First-principles data

Within PBE0, Al4Si2SeS in P1 is found to have a calculated bandgap of 1.45 eV.

Within hybrid DFT (HSE06), ZnIn2Se4 in P-42m, No. 111 is found to have a volume per atom of 27.6 Å3/atom. Experimentally, ZnIn2Se4 (I-4) has a volume of 26.60 Å³/atom (diffraction).

Within DFT (LDA), MnRu3Al2 in P4/mmm, No. 123 (remark: not the ground state) is found to have a density of electronic states g(E) within roughly 0.2 eV on either side of the Fermi level of 0.680 states/eV per atom, a spin polarization near the Fermi level of 35.77 %, a largest local spin magnetic moment μ_spin of 2.231 μ_B and an orbital part of the moment on the most strongly magnetic element of 0.038 μ_B.

Within DFT (LDA), PbLi4P2 in Cmmm, No. 65 (remark: doubtful: it includes the strain energy of another functional's geometry) is found to have a formation enthalpy of -0.29 eV atom⁻¹.

Within DFT-PBEsol, EuIn2 in Imma, No. 74 is found to have a volume per atom of 26.7 Å3/atom. As measured, EuIn2 (P63/mmc) has a volume of 28.11 Å³/atom (diffraction).

Pb2CdSn2S5 in R-3m, No. 166 was studied in DFT-PBEsol, where its volume per atom equals 23.6 Å3/atom.

ZrNi2P2 in I4/mmm, No. 139 was studied in PBEsol+DMFT, where its long-time d-shell moment in the paramagnet (maximum over sites) equals 0.015 μ_B, its highest instantaneous on-site magnetic moment of the d electrons equals 0.952 μ_B and its QP mass enhancement equals 1.074.

Hf3ZrSb2As2 in P-6m2, No. 187 was studied in optPBE-vdW, where its density of electronic states g(E) within roughly 0.4 eV on either side of the Fermi level equals 0.294 states/eV per atom.

In3GaPAs3 in Cm (+2% biaxial strain in the (001) plane, other dimensions held) was studied in SevenNet-0 (machine-learned potential), where its strain energy equals 7.139 meV/atom and its half-trace of the in-plane stress tensor (compression negative) equals 1.993 GPa.

double perovskite Ba2MnWO6 was studied in HSEsol (remark: not the ground state), where its net magnetic moment μ equals 0.50 μB/atom.

Within DFT-PBEsol, Mo3VS8 in P-6m2 (+1.5% biaxial strain in the (0001) plane) is found to have a net magnetic moment μ of 0.06 μB/atom.

Within DFT (r2SCAN), Nb3WO6 in R3, No. 146 is found to have a length of lattice vector a of 4.860 Å, a unit-cell parameter c of 16.60 Å, a mass density of 8.197 g/cc and a mean NN distance of 2.097 Å.